First-principles data

| Crystal | Space group | Case | Method | Remark | Result | observed |
|---|---|---|---|---|---|---|
| CoWO3F2 | Cmcm, orthorhombic | - | PBE+U | - | cell length a 3.736 Å; unit cell dimension b 10.19 Å; c-axis lattice parameter 9.817 Å | - |
| CeRu2As2 | I4/mmm | - | GGA-PBEsol | - | cell length a 4.142 Å; c-axis lattice parameter 10.21 Å; mass density 9.332 g/cm3; average nearest-neighbor distance ⟨dNN⟩ 2.577 Å; shortest Ru–X distance (X in the first shell) 2.421 Å; first-shell Ru bond distance (max.) 2.421 Å | a = 4.17, c = 10.387 Å (300 K, powder XRD) |
| Pb2CdSnTe4 | P2/m, monoclinic | - | r²SCAN | - | cell length a 7.781 Å; unit cell dimension b 4.512 Å; c-axis lattice parameter 7.843 Å; mass density 7.393 g/cm3; average nearest-neighbor distance ⟨dNN⟩ 3.145 Å; lattice parameter β (conventional cell) 109.4 ° | - |
| NaZn2AlSe4 | Fmm2, orthorhombic | - | GGA-PBEsol | - | cell length a 8.432 Å; unit cell dimension b 8.434 Å; c-axis lattice parameter 10.93 Å; mass density 4.245 g/cm3; average nearest-neighbor distance ⟨dNN⟩ 2.455 Å | - |
| HgS | R3m, rhombohedral | - | r²SCAN | - | cell length a 4.201 Å; c-axis lattice parameter 51.41 Å; mass density 7.376 g/cm3; average nearest-neighbor distance ⟨dNN⟩ 2.570 Å; shortest interatomic distance involving Hg 2.569 Å | HgS (phase not stated): density 8.1 g/cm³ |
| Ti2BN | Cmcm, orthorhombic | uniaxial [010] strain of -1.5% | r²SCAN | - | cell length a 3.158 Å; unit cell dimension b 16.87 Å; c-axis lattice parameter 3.019 Å; mass density 4.978 g/cm3; average nearest-neighbor distance ⟨dNN⟩ 1.946 Å; shortest Ti–X distance (X in the first shell) 1.984 Å | - |
| 1T-PtS2 | - | - | HSE06+D3 | - | cell length a 3.534 Å; c-axis lattice parameter 5.120 Å; mass density 7.770 g/cm3; average nearest-neighbor distance ⟨dNN⟩ 2.371 Å; shortest S–X distance (X in the first shell) 2.371 Å; first-shell S bond distance (max.) 2.371 Å | a = 3.543, c = 5.039 Å (Cd(OH)2 type, 293 K, X-ray powder diffraction), density 7.66 g/cm³ (hexagonal, powder) |
| MnFe3PtNi | Pmm2 | at 2.5 GPa | GGA-PBEsol | doubtful | cell length a 2.550 Å; unit cell dimension b 3.571 Å; c-axis lattice parameter 7.593 Å; mass density 11.44 g/cm3; average nearest-neighbor distance ⟨dNN⟩ 2.439 Å; shortest Pt–X distance (X in the first shell) 2.550 Å | - |